DFT (LDA) predicts that WMoSe₄ in P2₁/m, #11 (+2.4% [100] uniaxial strain) has a strain-induced change in total energy of 6.706 meV atom⁻¹ and an axial stress under uniaxial loading (tensile positive) of 4.169 GPa. revTPSS predicts that VSnO4 in Cmmm (+3.6% shear strain between [100] and [001]) has a net spin moment of 0.17 μB per atom. DFT-r2SCAN predicts that Tl₂CsScF₆ in I4/m, #87 has a crystal density of 5.770 g cm⁻³, a mean nearest-neighbor separation of 2.261 angstrom, an a of 6.462 angstrom, a lattice constant c of 9.657 angstrom and a Tl-site bond length averaged over the 4 nearest neighbours of 2.815 angstrom. RPBE gives Zn3SSeTe in P3m1 a directional harmonic mean hole mass ⟨1/mh*⟩⁻¹ of 0.232 m0. DFT-HSE06 predicts that a free-standing 2D crystal of GeSSe (εyy = +2.4%, other strain components zero, y in-plane and ⊥ shortest lattice vector) has a calculated lowest direct band-gap energy E_dir of 1.389 eV. DFT-PBEsol gives rock-salt AgBr in Fm3̄m, #225 (relaxed from P21/m) a formation enthalpy of -0.38 eV per atom. Measurements on it find a formation enthalpy of -99.2 kJ/mol (298 K). DFT (LDA) predicts that SnTe in P6₃/mmc, #194 (remark: doubtful: it includes the strain energy of another functional's geometry) has a formation enthalpy of -0.08 eV per atom. As measured, SnTe (Fm-3m) has a formation enthalpy of -61.9 kJ/mol (298.15 K). DFT-PBE predicts that BeO in F-43m has a static relative permittivity of 7.3. In the lab, BeO (P63mc) shows a static permittivity of 6.8 (ceramic, at 1 MHz). r2SCAN+D3(BJ) predicts that Ga₂AlPAs₂ in I4̄m2, #119 (remark: doubtful) has an average electron effective mass of 0.33 m0. DFT-PBE gives Be₅Zn in P6/mmm, #191 a bulk modulus B of 108 GPa. DFT-r2SCAN predicts that CdMnSSe in R3m, #160 (remark: not the ground state; doubtful: so small a gap may close between the k-points) has a calculated energy band gap of 0.07 eV. DFT-PBEsol gives CaCu5-type YCo₅ (-1.5% [0001] uniaxial strain) an average DOS within approximately ±0.2 eV of the Fermi level of 1.602 states/eV per atom, a spin polarisation in the vicinity of the Fermi level of -74.80 %, a largest local magnetic moment (spin contribution) of 1.460 Bohr magnetons, a strain-induced change in total energy of 2.207 meV atom⁻¹ and an axial stress under uniaxial loading (tensile positive) of -3.320 GPa. In experiments on unstrained YCo5 (P6/mmm), the ordered moment is 1.48 μB (for Co, 290 K, neutron powder diffraction). MACE-MPA-0 (machine-learned potential) predicts that IrCo₂Si₆ in P3̄m1, #164 has an elastic modulus C44 of 51.16 GPa. PBE+D3(BJ)-ATM gives Ba₂HfZrO₆ in P4/mmm, #123 a Hill shear modulus of 98.59 GPa, an E_Hill of 244.8 GPa, an elastic modulus C11 of 314.2 GPa, an elastic modulus C12 of 79.60 GPa and an elastic modulus C13 of 79.59 GPa. rigid-ion Morse (force field) predicts that Zr₂GeO₆ in P3̄m1, #164 has a bulk modulus B of 290 GPa. DFT-PBE gives Sc₂PbTiO₆ in Pmn2₁, #31 (cell parameters taken from Sc₂PbZrO₆) a mean nearest-neighbor separation of 2.048 angstrom and a Ti-site bond length averaged over the 6 nearest neighbours of 2.067 angstrom. PET-OMat-S (machine-learned potential) predicts that ScFeRh in Imma, #74 (+1.5% (001) biaxial strain) has a V/N of 15.7 Å^3/atom. DFT-PBE predicts that Hg₆TeS₂Se₃ in C2, #5 has a formation enthalpy of -0.21 eV per atom. MACE-MPA-0 (machine-learned potential) gives BaGeF₆ in R3̄m, #166 (+1.6% (0001) biaxial strain) a V/N of 15.0 Å^3/atom. Experimentally, unstrained BaGeF6 (R-3m) has a volume of 13.63 Å³/atom (diffraction). DFT-PBEsol gives YAlO₃ in R3̄c, #167 (+1.5% [0001] uniaxial strain) an a of 5.243 angstrom, a lattice constant c of 12.79 angstrom, a crystal density of 5.364 g cm⁻³, a mean nearest-neighbor separation of 1.959 angstrom, a distance from yttrium to the closest atom in its first coordination shell of 2.227 angstrom and a first-shell Y bond distance (max.) of 2.227 angstrom. As measured, unstrained YAlO3 (perovskite, Pnma) has a density of 5.35 g/cm³ (from unit-cell volume). DFT (LDA) gives PtCd₂Zn in P4/mmm, #123 (-2% [001] uniaxial strain) a calculated energy band gap of 0.00 eV. DFT-PBEsol predicts that GaAlNP in P3m1 (remark: without LO-TO splitting) has a top zone-centre optical mode of 660 cm-1. PBE+rVV10L gives WO3 in Pm-3m (+1.6% biaxial strain in the (110) plane) (remark: without LO-TO splitting) a top zone-centre optical mode of 574 cm-1. r2SCAN+D3(BJ) gives rock-salt KI a V/N of 43.1 Å^3/atom. Experiment gives it a volume of 44.09 Å³/atom (diffraction).